Na4Al3Ge20 (space group No. 223) / r2SCAN+rVV10 / atomic volume: 22.5 Å³ per atom
ZrPdSn (space group F-43m) / HSE06 / calculated lowest direct bandgap: 1.45 eV / calculated fundamental gap including spin–orbit effects: 0.63 eV
AlSbO4 (aluminum antimonate) (space group No. 33) / G0W0 with the Bethe-Salpeter equation (from r2SCAN) / calculated optical band gap (G0W0-BSE): 4.50 eV / lowest direct excitonic transition energy from G₀W₀ and the Bethe–Salpeter equation: 4.50 eV / calculated Eb of the optical-gap exciton: 0.33 eV
four-layer hexagonal barium ruthenate / r2SCAN / {0001} Wulff area fraction: 5 %
TiIrPt2 (space group No. 123), (212) slab / r2SCAN / surface energy: 2.52 J m⁻²
BaSrPd2B2N2 (space group No. 129) / r2SCAN / formation enthalpy: -0.93 eV/atom
Ba12TiO8(O2)6 (space group No. 139) / r2SCAN / formation enthalpy: -2.49 eV/atom
HfZn2Al (space group P4/mmm) / r2SCAN / formation enthalpy: -0.36 eV/atom
GeS2 (space group P21/c) / HSE06 / calculated lowest direct bandgap: 3.52 eV / calculated fundamental gap including spin–orbit effects: 3.52 eV / crystal density: 2.42 g/cm³ / energy above the convex hull of competing phases: -127 meV/atom; vs measured: GeS2 (orthorhombic, Fdd2): density 3.01 g/cm³; GeS2 (phase not stated): band gap 3.4 eV
CsTi3GaBi4 (space group No. 191) / r2SCAN+rVV10 (remark: the magnetic order is undecided) / magnetic moment: 0.21 Bohr magnetons per atom
NaSi2P3 (space group No. 15) / r2SCAN / magnetic moment: 0.00 Bohr magnetons per atom
Fe5B2As (space group No. 140) / r2SCAN / compression modulus: 177 GPa
LaAg8Al7O16 (space group R-3m) / HSE06 / calculated VBM–CBM gap: 2.64 eV
NiRuSi2 (space group No. 4), (101) slab, without spin polarization / r2SCAN / surface energy: 1.90 J m⁻²
K2Cd3Te4 (space group No. 62) / r2SCAN+rVV10 / compression modulus: 22 GPa
K2SnO3 (potassium stannate) (space group No. 62) / HSE06 / calculated lowest direct bandgap: 3.94 eV / calculated fundamental gap including spin–orbit effects: 3.94 eV
YMoN2 (space group No. 62) / r2SCAN / formation energy of the most stable exchange antisite pair: 3.65 eV
CuAl2O4 (copper aluminate) (space group No. 74) / r2SCAN+U / formation enthalpy: -2.60 eV/atom; vs measured: CuAl2O4 (Fd-3m): formation enthalpy -1824 kJ/mol (powder, DSC of the reaction with CO)
Sc8N7 (space group No. 225) / r2SCAN / formation enthalpy: -2.04 eV/atom
In7Re(BO3)8 (space group No. 2) / r2SCAN / calculated VBM–CBM gap: 0.00 eV
Mg2SeS (space group No. 26) / r2SCAN / atomic volume: 24.3 Å³ per atom
InAs2O6 (space group No. 173), start: r²SCAN / G0W0 from r2SCAN / minimum direct G0W0 band gap (r2SCAN starting point): 5.30 eV / difference between the direct and fundamental band gaps (G0W0 from r2SCAN): 0.09 eV
LiIrSi2 (space group No. 63) / r2SCAN / atomic volume: 14.3 Å³ per atom
Cs2NiPd29S4 (space group No. 1), (001) slab / r2SCAN / adsorption energy E_ads of H at the r2SCAN level: -0.16 eV